Formula  Symmetry  Case  Functional  Average volume per atom [Å³/atom]  experiment
rhombohedral HgZnS2  R3m  +1% biaxial strain in the (0001) plane  PBE+D3(BJ)  23  -
rhombohedral Cu3NbSe3S  R3m  -  revPBE  24  -
zinc-blende FeN  F-43m  +2.4% biaxial strain in the (001) plane  DFT (PBE)  10  unstrained FeN (F-43m): volume = 9.99 Å³/atom (diffraction)
rhombohedral Ge3Si3N8  R3  -  MACE-MPA-0 (machine-learned potential)  11  -
orthorhombic HfTiGe2Si2  F222  +1.2% biaxial strain in the (001) plane  PET-OMAD-S (machine-learned potential)  16  -
tetragonal IrCo2Al6  P4/mmm  at 4 GPa  DFT (LDA)  15  -
CaLa2ZrO6  P21/c  -  MACE-MPA-0 (machine-learned potential)  15  -
orthorhombic Ba2ZrTiO6  Pmm2  +1.5% uniaxial strain along [001]  PET-MAD-S 1.6 (machine-learned potential)  14  -
hexagonal ZnS  P63mc  started as P63mc (form 1)  DFT (PBEsol)  19  volume = 19.78 Å³/atom (16-layer polytype, diffraction)
TaNb5N6  R32  -  DFT (PBE)  11  -
Cd2SnMgO4  P4mm  at 10 GPa  PET-MAD-S 1.6 (machine-learned potential)  13  -
hexagonal VN  P63/mmc  started as P63/mmc  DFT (PBE)  9  VN (Fm-3m): volume = 8.77 Å³/atom (diffraction)
InAs  -  +2% biaxial strain in the (001) plane  DFT (PBE)  30  unstrained InAs (F-43m): volume = 27.79 Å³/atom (diffraction)
hexagonal Sc2GaAlO6  P-6m2  -  SevenNet-l3i5 (machine-learned potential)  11  -
tetragonal CsLiCu2Br6  I-4m2  at 1.5 GPa  DFT (PBEsol)  25  -
rhombohedral Ga5N2P2As  R3m  -1% uniaxial strain along [0001]  DFT (PBE)  18  -